Computed values

Calculations on GeRe8 [#139] with r2SCAN+rVV10 yield a density of states within about 0.2 eV of the Fermi energy of 0.660 states/eV per atom. Calculations on HfMgO6Sc2 [#146] with DFT (PBEsol) yield a lowest zone-center optical phonon frequency (negative if imaginary) of 174.3 cm^-1, a relative permittivity εr (electronic contribution, averaged over directions) of 4.404, a long-wavelength index of refraction (isotropic average) of 2.099 and a double refraction (ne − no) of -0.069. With r2SCAN+D3(BJ), we obtain for PtS8SnTi2 [#10] (+1% biaxial strain in the (001) plane) a density of states within about 0.4 eV of the Fermi energy of 0.151 states/eV per atom, an E_strain of 1.921 meV/atom and an average in-plane normal stress (+ tensile, − compressive) of 1.557 GPa. Calculations on SrFe2Se6 [P-31m] (at 0.5 GPa) with vdW-DF2 (remark: doubtful: the cell's symmetry or starting geometry may have kept it from a lower structure) yield a net magnetization of 0.42 μ_B/atom. Calculations on Br2Cl2K2Mg [#139] with r2SCAN meta-GGA yield an enthalpy of formation of -2.12 eV per atom. With SCAN, we obtain for Hf2Mn3Mo [#166] (remark: doubtful) a net magnetization of 0.67 μ_B/atom. Calculations on Cu2O10P2U [#12] with r2SCAN meta-GGA yield a largest atomic spin magnetic moment of 0.715 μB. Calculations on CaFeO6Si2 [#15] (spins alternating (001) planes) with r2SCAN meta-GGA yield a largest atomic spin magnetic moment of 3.654 μB. Calculations on CuGaO2 [Pm] with HSE06 hybrid DFT yield a net magnetization of 0.00 μ_B/atom. Calculations on C2SiTi3 MAX phase (at 6 GPa) with r2SCAN+rVV10 yield a volume per atom of 11.6 Å³/atom. In the lab, C2SiTi3 (P63/mmc) at ambient pressure shows a volume of 12.06 Å³/atom (diffraction). With GLLB-SC, we obtain for cubic Cl3CsPb [#221] an electron effective mass of 0.31 m_0. With HSE06 hybrid DFT, we obtain for Na2Se3Si [#14] (on the lattice of Ag2SiSe3) a calculated bandgap energy of 3.24 eV. With OFR2, we obtain for BeCaFeO6Sr [#216] a volume per atom of 12.4 Å³/atom. Calculations on D022 VAl3 [I4/mmm] (+2% biaxial strain in the (110) plane, other dimensions held) with DFT (PBEsol) yield a calculated bandgap energy of 0.00 eV. Calculations on La3LuMg4 [#123] with SevenNet-l3i5 (machine-learned potential) yield a volume per atom of 29.9 Å³/atom. With SevenNet-0+D3(BJ) (machine-learned potential), we obtain for AsCF5N2OSe2 [#14] a K0 of 15 GPa. Calculations on Ni2Te [#63] with rVV10 yield a volume per atom of 18.2 Å³/atom. Calculations on Ga4PdSc5 [#123] with HSE06 hybrid DFT yield a calculated bandgap energy of 0.00 eV. With PET-OMat-S (machine-learned potential), we obtain for CrPd4Au3 [I4/mmm] a K0 of 138 GPa. With DFT (PBEsol), we obtain for CoCu2Ni3 [#156] (+2.4% uniaxial strain along [11-20], other dimensions held) a density of states within about 0.2 eV of the Fermi energy of 1.009 states/eV per atom, a spin polarization P close to the Fermi level of -63.03 %, a largest atomic spin magnetic moment of 1.686 μB and a tension-positive uniaxial stress of 7.790 GPa. Calculations on C14H8Te2 [P21/c] with HSE06+D3(BJ) yield a lowest zone-center optical phonon frequency (negative if imaginary) of 25.03 cm^-1. With DFT (PBEsol), we obtain for Fe5Ti4Zr [#123] (remark: without LO-TO splitting) a top zone-centre optical mode of 384 cm^-1. With DFT (PBEsol), we obtain for Fe2Ge2U [#139] (+1% uniaxial strain along [001]) a mean transverse normal strain of -0.284 %. Calculations on Al4NiRu2Ti [#99] with HSE06 hybrid DFT yield a calculated bandgap energy of 0.00 eV.